| Compound | Symmetry | System | Method | Remark | Result | experiment |
|---|---|---|---|---|---|---|
| HfO2 | P42/nmc | - | HSE06@PBE | - | computed direct band gap 6.630 eV | HfO2 (phase not stated): smallest direct gap 5.9 eV |
| Ga3N2Sb | P3m1 | - | PBEsol | - | volume 15.6 Å³/atom | - |
| ordered GeS₀.₂₅Se₀.₆₂₅Te₀.₁₂₅ | Pm, no. 6 | - | HSE06@PBE | - | computed direct band gap 1.074 eV | - |
| TaSi | Cmmm, no. 65 | - | LAK | - | volume 15.9 Å³/atom | - |
| Mn₂Nb₂VO₈ | C2/c, no. 15 | - | PBE+U | - | ΔHf -2.63 eV per atom | - |
| rhombohedral vanadium sesquioxide | - | +1.5% uniaxial deformation along [0001] | PBE | - | mean transverse strain ε_trans 1.617 % | - |
| phenacite-type germanium nitride | - | - | PBE | - | volume 12.7 Å³/atom | - |
| Li₂BiNbO₆ | R-3, no. 148 | (0001) plane strained biaxially by +1% | PBE | doubtful | hole effective mass (harmonic mean over directions) 2.125 m₀ | - |
| BaEuRu₄Al₆ | P6/mmm, no. 191 | - | MACE-MPA-0 (machine-learned potential) | doubtful: it relaxed to a cell whose proportions differ from the given one's by over 8% | volume 19.0 Å³/atom | - |
| KMgSb | P4/nmm, no. 129 | - | PBEsol+D3(BJ) | - | electron band mass 0.25 m₀ | - |
| boron nitride (BN) | Fmm2, no. 42 | - | optB88-vdW | - | volume 8.9 Å³/atom | BN (F-43m): volume 5.91 Å³/atom (diffraction) |
| Hf2NbTi5Si8 | Pmm2 | - | r²SCAN | - | distance from niobium to the furthest atom in its first coordination sphere 2.887 Å | - |